Compound & Symmetry & Case & Functional & Remark & Result & measured \\
\hline
monoclinic NbW4Mo2 & Cm, No. 8 & +1.5% isotropic strain within the (001) plane & PBEsol & - & density of states N(E) averaged over approximately EF ± 0.2 eV 0.421 states/eV per atom; total energy per atom referenced to zero strain 10.47 meV atom⁻¹; average in-plane stress (σxx + σyy)/2 (tensile > 0) 7.071 GPa & - \\
tetragonal AgCu2ZrSe4 & I-42m, No. 121 & - & r2SCAN & - & density of states N(E) averaged over approximately EF ± 0.2 eV 0.869 states/eV per atom & - \\
Ta2Co2Al & P4/mbm & - & r2SCAN & - & density of states N(E) averaged over approximately EF ± 0.2 eV 0.589 states/eV per atom & - \\
tetragonal CoNi & P4/nmm, No. 129 & - & r2SCAN & - & density of states N(E) averaged over approximately EF ± 0.2 eV 0.870 states/eV per atom; average Fermi velocity 3.584 10⁵ m/s; spin polarisation in the vicinity of the Fermi level -71.28 %; maximum local spin moment 1.942 μ_B & CoNi (alloy, Fm-3m): ordered moment 1.8 μB (for Co, neutron diffuse scattering) \\
orthorhombic Ba3Mn2O5 & Immm, No. 71 & - & PBEsol & - & density of states N(E) averaged over approximately EF ± 0.2 eV 0.169 states/eV per atom; spin polarisation in the vicinity of the Fermi level -2.13 %; maximum local spin moment 2.832 μ_B & - \\
monoclinic Hf2Se3 & C2/m, No. 12 & - & PBEsol & - & density of states N(E) averaged over approximately EF ± 0.2 eV 0.416 states/eV per atom; isotropic shear modulus μ (Hill approximation) 46.37 GPa; Hill-averaged Young's modulus 115.6 GPa; Voigt-Reuss-Hill Poisson ratio ν_VRH 0.246; vL (polycrystal) 3.884 km/s; polycrystalline shear wave velocity 2.254 km/s & - \\
orthorhombic WAlO4 & Cmmm, No. 65 & - & WC & - & density of states N(E) averaged over approximately EF ± 0.2 eV 0.213 states/eV per atom & - \\
Ti3Ni2Ga3 & P-62m & - & PBEsol & - & density of states N(E) averaged over approximately EF ± 0.2 eV 0.792 states/eV per atom & - \\
S & R-3m & - & PBEsol+SOC & - & density of states N(E) averaged over approximately EF ± 0.2 eV 1.042 states/eV per atom & - \\
orthorhombic Ag3In5 & Pmmm, No. 47 & - & AM05 & - & density of states N(E) averaged over approximately EF ± 0.2 eV 0.344 states/eV per atom & - \\
orthorhombic W4Ru2CoCu & Amm2, No. 38 & uniaxially strained by -2% along [001] & PBEsol & - & density of states N(E) averaged over approximately EF ± 0.2 eV 0.719 states/eV per atom; uniaxial normal stress (compression negative) -6.037 GPa & - \\
La2FeGaC & P4/mmm & on the lattice of Sc2FeGaC & r2SCAN+rVV10 & - & density of states N(E) averaged over approximately EF ± 0.2 eV 0.627 states/eV per atom; spin polarisation in the vicinity of the Fermi level 6.56 %; maximum local spin moment 0.845 μ_B & - \\
PtPdGe2 & Pmn21 & +1.5% biaxial strain in the (001) plane & HSE06 & - & density of states N(E) averaged over approximately EF ± 0.2 eV 0.230 states/eV per atom; total energy per atom referenced to zero strain 4.919 meV atom⁻¹; average in-plane stress (σxx + σyy)/2 (tensile > 0) 3.089 GPa & - \\
tetragonal CaPdCuGa2 & I-4m2, No. 119 & at a pressure of 5 GPa & vdW-DF-C09 & - & density of states N(E) averaged over approximately EF ± 0.2 eV 0.505 states/eV per atom & - \\
cubic TaIrCu4 & F-43m, No. 216 & - & LDA & - & density of states N(E) averaged over approximately EF ± 0.2 eV 0.237 states/eV per atom; isotropic shear modulus μ (Hill approximation) 112.4 GPa; Hill-averaged Young's modulus 295.5 GPa; stiffness matrix element C11 431.5 GPa; stiffness matrix element C12 181.8 GPa; stiffness matrix element C44 104.8 GPa & - \\
Co3PdNi2 & P2/m & - & r2SCAN & - & density of states N(E) averaged over approximately EF ± 0.2 eV 0.709 states/eV per atom; spin polarisation in the vicinity of the Fermi level -62.54 %; isotropic shear modulus μ (Hill approximation) 66.74 GPa; Hill-averaged Young's modulus 181.0 GPa; maximum local spin moment 2.056 μ_B; Voigt-Reuss-Hill Poisson ratio ν_VRH 0.356 & - \\
orthorhombic Bi (elemental bismuth) & Pnma, No. 62 & at a pressure of 4 GPa & r2SCAN & doubtful & density of states N(E) averaged over approximately EF ± 0.2 eV 0.359 states/eV per atom & - \\
cubic Ti3Ru & Fm-3m, No. 225 & at a pressure of 5 GPa & PBEsol & - & density of states N(E) averaged over approximately EF ± 0.2 eV 1.703 states/eV per atom; average Fermi velocity 3.227 10⁵ m/s; maximum local spin moment 0.000 μ_B; spin polarisation in the vicinity of the Fermi level -7.95 % & - \\
Sn4CGe3 & P3m1 & +3.6% shear strain between [0001] and [1-100] & rev-vdW-DF2 & - & density of states N(E) averaged over approximately EF ± 0.2 eV 0.256 states/eV per atom & - \\
V3S2Se4 & P3m1 & - & LDA & - & density of states N(E) averaged over approximately EF ± 0.2 eV 0.761 states/eV per atom; spin polarisation in the vicinity of the Fermi level -14.54 %; maximum local spin moment 0.554 μ_B & - \\
tetragonal HfTaW2Ge2 & P4mm, No. 99 & - & r2SCAN & - & density of states N(E) averaged over approximately EF ± 0.2 eV 0.660 states/eV per atom & - \\
orthorhombic Cu3In2Bi & Amm2, No. 38 & - & PBEsol+D3(BJ) & - & density of states N(E) averaged over approximately EF ± 0.2 eV 0.341 states/eV per atom & - \\
cubic NpPt2 & Fd-3m, No. 227 & - & HSE12s & - & density of states N(E) averaged over approximately EF ± 0.2 eV 0.236 states/eV per atom; spin polarisation in the vicinity of the Fermi level 21.78 %; maximum local spin moment 3.827 μ_B & - \\
Sc5Co4Ge & P4/mmm & - & PBEsol & - & density of states N(E) averaged over approximately EF ± 0.2 eV 0.479 states/eV per atom; spin polarisation in the vicinity of the Fermi level 27.62 %; maximum local spin moment 0.567 μ_B; E_MCA (positive: easy axis, negative: easy plane) -0.001 meV atom⁻¹; magnetocrystalline anisotropy constant K (K > 0 for an easy axis) -0.015 MJ/m³; μ_orb of the most magnetic element 0.023 μ_B & - \\
HCl & Fm-3m & at 1.5 GPa & r2SCAN+rVV10 & - & density of states N(E) averaged over approximately EF ± 0.2 eV 0.285 states/eV per atom; average Fermi velocity 3.053 10⁵ m/s; enthalpy with the Pnma phase taken as zero 1220 meV atom⁻¹ & - \\
TlFeSe2 & C2/m & -1% uniaxial strain along [010] & PBEsol & not the ground state; doubtful & density of states N(E) averaged over approximately EF ± 0.2 eV 0.614 states/eV per atom; total energy per atom referenced to zero strain 0.737 meV atom⁻¹; uniaxial normal stress (compression negative) -1.003 GPa & - \\
orthorhombic VCr2B4 & Immm, No. 71 & - & r2SCAN & - & density of states N(E) averaged over approximately EF ± 0.2 eV 0.568 states/eV per atom & - \\
Mg2Sc6O & Fm-3m & -3.6% biaxial strain in the (001) plane, other dimensions held & r2SCAN & - & density of states N(E) averaged over approximately EF ± 0.2 eV 0.920 states/eV per atom; total energy per atom referenced to zero strain 27.25 meV atom⁻¹; average in-plane stress (σxx + σyy)/2 (tensile > 0) -6.337 GPa & - \\
beta-uranium disilicide & - & +3% isotropic strain within the (10-10) plane & PBEsol & - & density of states N(E) averaged over approximately EF ± 0.2 eV 1.827 states/eV per atom; average Fermi velocity 1.704 10⁵ m/s; spin polarisation in the vicinity of the Fermi level 47.05 %; maximum local spin moment 1.376 μ_B; total energy per atom referenced to zero strain 16.16 meV atom⁻¹; average in-plane stress (σxx + σyy)/2 (tensile > 0) 5.000 GPa & - \\
tetragonal AgZrNO & P4/mmm, No. 123 & at a pressure of 5 GPa & r2SCAN-L & - & density of states N(E) averaged over approximately EF ± 0.2 eV 0.236 states/eV per atom; average Fermi velocity 5.965 10⁵ m/s & - \\
cubic IrPb2 & Fm-3m, No. 225 & - & sX-LDA & - & density of states N(E) averaged over approximately EF ± 0.2 eV 0.341 states/eV per atom; average Fermi velocity 9.610 10⁵ m/s & - \\
Co3Si & P63/mmc & - & v2-sregTM & - & density of states N(E) averaged over approximately EF ± 0.2 eV 0.949 states/eV per atom & - \\